Formula; Symmetry; System; expt.; Functional; Remark; Computed energy gap [eV]
MnP-type PtGe; Pnma; (001) plane strained biaxially by +3%, remaining dimensions unchanged; unstrained PtGe (Pnma): band gap 0 eV (a metal, no gap); HSE12s; -; 0.00
Be2SnZn2Te5; Imm2; -; -; r2SCAN meta-GGA; -; 0.86
orthorhombic ordered Sc0.5In0.5ZrN2; Cmmm; -; -; r2SCAN+SOC; -; 0.00
rhombohedral Sc2C; R-3m; with the lattice vectors of Y2C; -; HSE06 hybrid DFT; -; 0.00
trigonal BaSb2O6; P-31m; -; -; HSE06 hybrid DFT; -; 4.79
hexagonal TiAu2Ga; P6_3/mmc; with the lattice vectors of TiPt2Ga; -; HSE06 hybrid DFT; -; 0.00
tetragonal ordered Cs0.5Rb0.5SrP; P4mm; -; -; LC-ωPBE; -; 6.27
orthorhombic SrO3; Aea2; with the lattice vectors of CaO3; -; DFT-LDA; -; 2.22
NbSe2Br2; C2/m; on the lattice of NbSe2I2; -; HSE06+D3; -; 2.03
Hf2Mn2Al3; P6/mmm; -; -; GGA-PBEsol; not the ground state; 0.00
Ti2HfIn; Cmmm; -; -; HSE06 hybrid DFT; -; 0.00
trigonal S; P3_221; under +1.2% shear between [1-100] and [11-20]; unstrained S (Fddd): band gap 2.65 eV (298 K); rVV10; -; 1.71
ZnSnF6; R-3; +3% biaxial strain in the (0001) plane; -; DD-RSH-CAM; -; 10.78
tetragonal NiPt5Fe2; I4/mmm; -1.2% (001) biaxial strain; -; HISS; -; 0.00
Bi2SSe2; C2/m; -; -; HSE06+D3(BJ); -; 1.43
CuPN2; I-42d; -3.6% uniaxial strain along [001], other dimensions held; -; HSE06 hybrid DFT; -; 3.18
cubic In4P3Bi; P-43m; with the lattice vectors of In4As3Bi; -; PBEsol+D3; -; 0.00
monoclinic CsRb2InBr2Cl2; P2/m; -; -; SCAN+rVV10; -; 3.67
wolframite-type GaTaO4; -; +2.4% (001) biaxial strain; unstrained GaTaO4 (P2/c): band gap 4.61 eV (powder, diffuse reflectance); B3LYP; -; 5.34
full-Heusler Co2FeSi; -; uniaxially strained by -1.2% along [001]; -; HSE06 hybrid DFT; -; 0.00
rhombohedral B2AsSb; R3m; -; -; r2SCAN meta-GGA; -; 0.83
rhombohedral SiGe8C; R3m; -; -; DFT-LDA; -; 0.00
cubic LiMgCuSn; F-43m; -; -; HSE06 hybrid DFT; -; 0.00
rhombohedral BaIrNiAu; R3m; -; -; HSE06 hybrid DFT; -; 0.00
tetragonal Al6P2As3Sb; P-4m2; -; -; HSE06 hybrid DFT; -; 1.57
orthorhombic BeCd2SeTe2; Imm2; -; -; DD-RSH-CAM; -; 2.03
rhombohedral Ba3SrO3; R3m; -; -; LAK; -; 0.55
monoclinic K2GaYO4; P2/m; -; -; HISS+SOC; -; 5.23
tetragonal Sc2HfVO; P4/mmm; -; -; AM05; not the ground state; 0.00
γ′-Ni3Al; -; +1.6% (001) biaxial strain; unstrained Ni3Al (Cu3Au type, Pm-3m): band gap 0 eV (a metal, no gap); GGA-PBEsol; -; 0.00
2H-MoTe2; P63/mmc; +4.5% shear strain between [1-100] and [0001]; unstrained MoTe2 (2H, P63/mmc): band gap 0.88 eV (300 K, infrared measurement at ambient conditions); MVS; -; 0.88
tetragonal ordered Mg0.25Cd0.25Zn0.5S; I-42m; -; -; HSE06 hybrid DFT; -; 3.23